First-principles data

With GGA-PBEsol, we obtain for ScAlO3 (Cm) a volume of 11.1 Å³ per atom. In experiments on ScAlO3 (Pnma), the volume is 9.30 Å³/atom (283 K, diffraction).